DFT results

[DFT-PBE] Na3MnO4 (space group No. 31): cell volume per atom = 15.2 Å³/atom
[DFT (r2SCAN)] BeCl2 (beryllium chloride) (space group No. 217): cell volume per atom = 73.7 Å³/atom [expt.: BeCl2 (Ibam): volume = 22.58 Å³/atom (diffraction)]
[DFT (r2SCAN)] BaMgBeF6 (space group F-43m): cell volume per atom = 12.4 Å³/atom
[r2SCAN+rVV10] Cd3GaSb3 (space group No. 20): cell volume per atom = 29.3 Å³/atom
[DFT (r2SCAN)] MgWRu8 (space group Amm2): cell volume per atom = 14.0 Å³/atom
[DFT (r2SCAN)] LiBeN (space group No. 198): cell volume per atom = 7.7 Å³/atom [expt.: LiBeN (P21/c): volume = 8.58 Å³/atom (diffraction)]
[DFT-PBE] Cd2VCl6 (space group No. 148): cell volume per atom = 28.5 Å³/atom
[r2SCAN+U] Fe2O(AsO4) (space group Pnnm): cell volume per atom = 13.4 Å³/atom
[r2SCANh] LuTaO4 (lutetium tantalate) (space group No. 125): cell volume per atom = 10.8 Å³/atom [expt.: LuTaO4 (P2/c): volume = 11.92 Å³/atom (diffraction)]
[DFT-PBE] LiAgGa2S4 (space group No. 82): cell volume per atom = 21.3 Å³/atom
[DFT-PBE] PrCu2Ge2 (space group No. 139): cell volume per atom = 18.1 Å³/atom
[r2SCAN+D4] Nb3SeBr5 (space group No. 2), no spin: cell volume per atom = 25.5 Å³/atom